First-principles data

With AFQMC on the volume (with the RPA's size correction), we obtain for perovskite KZnF3 (Pm-3m) a bulk modulus by AFQMC of 75.7 GPa, a volume by AFQMC of 13.31 Å³ per atom and a correction by AFQMC to the volume of 0.5 %. As measured, KZnF3 (Pm-3m) has a bulk modulus of 79.97 GPa (perovskite, 295 K, adiabatic, ultrasonic pulse) and a volume of 13.29 Å³/atom (diffraction).
With AFQMC on the volume (with the RPA's size correction and r2SCAN's curve), we obtain for layered LiRhO$_{2}$ a bulk modulus by AFQMC of 110.9 GPa and a volume by AFQMC of 9.40 Å³ per atom.
With AFQMC on the volume (with the RPA's size correction), we obtain for NbBO$_{4}$ (I4$_{1}$/amd, No. 141) a bulk modulus by AFQMC of 277.2 GPa, a volume by AFQMC of 8.80 Å³ per atom and a correction by AFQMC to the volume of -0.2 %. Experiment gives it a volume of 8.81 Å³/atom (diffraction).
Calculations on BaSiN$_{2}$ (Cmce, No. 64) with AFQMC on the volume (with the RPA's size correction) yield a bulk modulus by AFQMC of 100.4 GPa, a volume by AFQMC of 15.10 Å³ per atom and a correction by AFQMC to the volume of -0.9 %. When BaSiN2 (Cmce) is measured, the volume is 15.09 Å³/atom (150 K, diffraction).
Calculations on CuBe$_{2}$GaSe$_{4}$ (I$\bar{4}$2m, No. 121) with AFQMC on the volume (with the RPA's size correction) yield a bulk modulus by AFQMC of 80.2 GPa, a volume by AFQMC of 19.19 Å³ per atom and a correction by AFQMC to the volume of -1.1 %.
Calculations on NaCaYCdF8 (I-4m2) with AFQMC on the volume (with the RPA's size correction) yield a bulk modulus by AFQMC of 83.8 GPa, a volume by AFQMC of 13.12 Å³ per atom and a correction by AFQMC to the volume of -0.2 %.
Calculations on LiCdAs (P4/nmm, No. 129) with AFQMC on the volume (with the RPA's size correction) yield a bulk modulus by AFQMC of 40.9 GPa, a volume by AFQMC of 20.59 Å³ per atom and a correction by AFQMC to the volume of -1.7 %.
With AFQMC on the volume (with the RPA's size correction), we obtain for delafossite AgInO2 (R-3m) a bulk modulus by AFQMC of 121.4 GPa, a volume by AFQMC of 14.73 Å³ per atom and a correction by AFQMC to the volume of 1.1 %. When it is measured, the volume is 14.63 Å³/atom (diffraction).